Simulation summary

- Al3 Nb1 Pt3 Ti1 [Pmm2]: SCAN DOS within ~0.2 eV of E_F 0.574 states/eV per atom
- Cd2 Mn1 [P4/mmm], at the lattice parameters of MnAl₂: PBEsol C13 184.1 GPa, C33 365.0 GPa, C44 103.1 GPa, maximum site-projected spin moment 2.275 μ_B, VRH Poisson's ratio 0.348, aggregate compressional wave velocity V_P 5.795 km/s
- La2NBr2 [P-3m1]: MACE-MPA-0 (machine-learned potential) (remark: doubtful: it includes the strain energy of another functional's geometry) ΔH_f -1.79 eV/atom
- LiZrPd2 [P63/mmc]: PBEsol ΔH_f -0.57 eV/atom
- InPbBi [Pnma]: PBEsol (remark: doubtful) DOS within ~0.4 eV of E_F 0.478 states/eV per atom
- Na2H16SO12 [P-1], +0.75% biaxial strain in the (001) plane: DD-RSH-CAM calculated energy band gap 10.68 eV
- cubic perovskite SrNbO3 [Pm-3m]: TM DOS within ~0.2 eV of E_F 0.250 states/eV per atom
- As3 La4 P1 Pd2 Pt2 [Pmm2]: SevenNet-l3i5 (machine-learned potential) volume per atom 22.4 Å³/atom
- Co1 Ge2 Ni2 Ti1 [P4mm]: PBEsol DOS within ~0.2 eV of E_F 1.125 states/eV per atom, spin polarization P close to the Fermi level -25.02 %, maximum site-projected spin moment 0.985 μ_B
- NbMoNi2Co4 [Cmmm]: PBEsol ΔH_f -0.15 eV/atom
- Al2 Co3 Pt1 Rh2 [Pmmm]: PBEsol magnetic moment per atom 0.64 Bohr magnetons per atom
- Br1 F2 Rb1 [R-3m], at the lattice parameters of CsBrF₂: RS-DDH calculated E_g (direct) 7.710 eV
- Hg4Zn3Se2Te5 [R3m], +1.5% shear strain between [1-100] and [0001]: PET-OMat-S (machine-learned potential) ΔE vs. the undeformed cell 0.323 meV atom⁻¹, shear stress 0.218 GPa
- Al2 Cd2 Se3 Te2 [P-3m1]: vdW-DF ΔH_f -0.66 eV/atom
- Ir7 Ni1 [Fm-3m]: r2SCAN DOS within ~0.2 eV of E_F 0.804 states/eV per atom, spin polarization P close to the Fermi level -9.11 %, maximum site-projected spin moment 1.094 μ_B
- Cd2 Mg3 O8 Zn3 [Cm], 3 GPa: HSE06@PBE calculated E_g (direct) 2.070 eV
- Co2 Fe1 N1 Pt1 [P4/mmm], 12 GPa: PBEsol a-axis lattice constant 3.690 Å, unit cell dimension c 3.761 Å, mass per unit volume 12.41 g/cm3, mean nearest-neighbour distance 2.005 Å, shortest center-to-vertex distance in the Co coordination polyhedron 1.845 Å, maximum first-shell Co–neighbour separation r_max 1.845 Å
- magnesium titanate (MgTiO₃) [Cmcm]: rigid-ion Morse (force field) volume per atom 10.1 Å³/atom [measured: MgTiO3 (R-3): volume = 10.25 Å³/atom (diffraction)]
- Pb2CdSnTe4 [Imma], Imma order with 62% unlike pairs: r2SCAN energy relative to the Cmmm ordering -12.66 meV atom⁻¹
- Ag2 Be1 Ge1 S4 [I-4]: r2SCAN threshold energy for strong absorption (10 per micrometer) 2.611 eV, reflectance at 589 nm 24.10 %, RI at 589 nm 2.928, RI at 193 nm 2.319, imaginary part of the refractive index at 193 nm 1.563
- Ag1 As1 Cs1 Rb1 [P2₁/m]: revM11 calculated E_g (direct) 5.623 eV
- Cu1 In8 Ni2 Pd1 [P422]: PET-OMat-S (machine-learned potential) volume per atom 19.7 Å³/atom
- Gd2 Mo1 O6 [I-42m]: HSE06 calculated energy band gap 4.71 eV [measured: Gd2 Mo1 O6 (C2/c): band gap = 3.28 eV (powder, absorption edge from reflection spectrum)]
- TaMnPd6 [P4/mmm]: PBEsol DOS within ~0.2 eV of E_F 0.324 states/eV per atom, spin polarization P close to the Fermi level 28.81 %, Voigt–Reuss–Hill shear modulus 92.58 GPa, E_Hill 241.1 GPa, C11 288.1 GPa, C12 168.2 GPa